First-principles data

Within HSE06, CrMnSb<sub>2</sub>O<sub>8</sub> in Cmmm, no. 65 is found to have a magnetic moment per atom of 0.58 μB/atom.

C<sub>10</sub>H<sub>6</sub>Tl<sub>2</sub>F<sub>4</sub>N<sub>4</sub> in C2/m, no. 12 (at 2 GPa) was studied in PBEsol+D3(BJ) (remark: doubtful), where its direction-averaged hole mass m<sub>h</sub> (harmonic mean) equals 2.157 mₑ.

NiPO4 in I41/a (at 6 GPa) was studied in PBEsol+SOC, where its magnetic moment per atom equals 0.47 μB/atom.

NiAgRh5 in R3m was studied in PET-OMat-S (machine-learned potential), where its shear modulus (VRH average) equals 97.87 GPa, its Young's modulus E in the Hill approximation equals 252.6 GPa, its C<sub>11</sub> equals 376.3 GPa, its C<sub>12</sub> equals 136.4 GPa, its C<sub>13</sub> equals 109.6 GPa and its C<sub>33</sub> equals 346.5 GPa.

TiPt<sub>2</sub>Al in Fm-3m, no. 225 was studied in PBEsol+DMFT, where its maximum long-time d-shell magnetic moment in the paramagnetic phase equals 0.170 μ_B, its maximum short-time (τ = 0) d-shell moment equals 1.542 μ_B and its quasiparticle mass enhancement factor m*/m<sub>b</sub> equals 1.114.

In2SnC in P63/mmc was studied in PET-OMAD-S (machine-learned potential), where its C<sub>44</sub> equals 17.22 GPa, its Poisson's ratio (Voigt–Reuss–Hill average) equals 0.315, its polycrystalline longitudinal sound velocity equals 3.767 km s⁻¹, its aggregate shear-wave velocity V<sub>S</sub> equals 1.957 km s⁻¹ and its θ<sub>D</sub> from the mean sound velocity equals 241.2 K.

When AlH3 (R-3c) is measured, the optical gap is 3.72 eV (powder, UV-vis diffuse reflectance absorption edge). alpha-AlH<sub>3</sub> was studied in GW (G0W0 from PBEsol), where its computed E<sub>gap</sub> equals 4.39 eV.

Within GFN1-xTB (tight binding), Ti<sub>2</sub>V<sub>2</sub>C<sub>3</sub> in C2/m, no. 12 (-1.5% biaxial strain in the (001) plane) is found to have a strain energy of 5.307 meV per atom and an avg. in-plane stress (+ = tension) of -6.186 GPa.

Within PBEsol, Y<sub>2</sub>ScGaN<sub>4</sub> in C2, no. 5 is found to have a direction-averaged hole mass m<sub>h</sub> (harmonic mean) of 0.343 mₑ and a ΔE vs. Pmm2 order of 21.58 meV per atom.

YZn<sub>2</sub>AlGa in Pma2, no. 28 was studied in r2SCAN, where its mean atomic volume equals 18.1 Å³ per atom.

Ga<sub>5</sub>N<sub>3</sub>Sb<sub>2</sub> in R3m, no. 160 was studied in PET-OMAD-S (machine-learned potential), where its mean atomic volume equals 16.5 Å³ per atom.

Within PET-OMAD-S (machine-learned potential), 1T-PtSe<sub>2</sub> (remark: doubtful: it includes the strain energy of another functional's geometry) is found to have a formation energy of -0.40 eV per atom.

Within PBEsol, Tl2PdF3Cl in Amm2 is found to have a formation energy of -1.30 eV per atom.

Xe in Im-3m, no. 229 was studied in HSE06+D3, where its mean atomic volume equals 72.6 Å³ per atom.

As measured, HfGeSe (P4/nmm) has a volume of 18.61 Å³/atom (diffraction). HfGeSe in P4/nmm, no. 129 was studied in r2SCAN, where its mean atomic volume equals 18.7 Å³ per atom.

Within PBEsol+SOC, Nd<sub>2</sub>CuO<sub>4</sub> in I4/mmm, no. 139 is found to have a magnetic moment per atom of 0.79 μB/atom.